Computed values

At the DFT (PBEsol) level, InGa2Al3P6 [Pm] shows a cell volume per atom of 21.1 Å^3/atom.

According to DFT (PBEsol), a sheet of ZrMoSe4 (+0.5% uniaxial strain in its plane, at right angles to a shortest lattice vector) (remark: doubtful: the cell may not be fully relaxed) has a DOS within ~0.2 eV of E<sub>F</sub> of 0.568 states/eV per atom, an E(ε) − E(0) of 0.200 meV per atom and a uniaxial membrane stress (negative in compression) of 0.367 N/m.

At the rev-vdW-DF2 level, AlBN2 [Pmm2] (at 3 GPa) (remark: doubtful) shows a directionally averaged hole effective mass (harmonic mean) of 1.085 m₀.

At the MACE-MPA-0 (machine-learned potential) level, YSc2Al2N5 [R3m] shows a formation energy from the elements of -1.50 eV/atom.

At the SevenNet-0 (machine-learned potential) level, monoclinic SnSiO<sub>4</sub> [P2] shows a cell volume per atom of 16.0 Å^3/atom.

According to GW (G₀W₀@PBE), ferroelectric lithium niobate [R3c] has a theoretical minimum direct energy gap of 5.033 eV. Experimentally, LiNbO3 (R3c) has a smallest direct gap of 4.12 eV (optical absorption).

According to DFT (r2SCAN), Sr3Mo2CoO9 [Cmcm] has a max. atomic spin moment m<sub>s</sub> of 2.450 Bohr magnetons.

According to PET-MAD-S 1.6 (machine-learned potential), hexagonal aluminum nitride (AlN) [P6<sub>3</sub>/mmc] (+0.75% [11-20] uniaxial strain) has a lowest Γ-point phonon frequency excluding acoustic modes (imaginary reported as negative) of 188.0 cm-1.

According to optB88-vdW, Cr2PAs [P-6m2] (remark: doubtful: it includes the strain energy of another functional's geometry) has a formation energy from the elements of -0.23 eV/atom.

At the DFT (PBE) level, trigonal SiNb<sub>2</sub>N<sub>3</sub> [P-3m1] (remark: doubtful: the k-mesh, or the interpolation on it, may be too coarse) shows a DOS within ~0.2 eV of E<sub>F</sub> of 0.420 states/eV per atom.

At the HSE06@PBE level, rhombohedral Li<sub>2</sub>TaNbO<sub>6</sub> [R-3] ((0001) plane strained biaxially by +1.6%) shows a theoretical minimum direct energy gap of 4.851 eV.

According to revPBE, orthorhombic Ta<sub>2</sub>CuAl [Pmmm] has a DOS within ~0.2 eV of E<sub>F</sub> of 0.528 states/eV per atom.

At the TPSS level, C16 Zr<sub>2</sub>Ni ((001) plane strained biaxially by -0.8%) shows a DOS within ~0.2 eV of E<sub>F</sub> of 1.048 states/eV per atom.

At the TASK level, tetragonal GaAlP<sub>2</sub> [P-4m2] (+1% (001) biaxial strain, out-of-plane dimension fixed) shows a directionally averaged hole effective mass (harmonic mean) of 0.310 m₀.

At the HSE06@PBE level, an isolated sheet of SnPbSSe (remark: doubtful) shows an EA of 2.56 eV.

According to PBE+U, monoclinic Ta<sub>3</sub>VO<sub>10</sub> [Pm] (in the unit cell of Ta<sub>3</sub>NbO<sub>10</sub>) has an average electron effective mass of 2.45 m₀.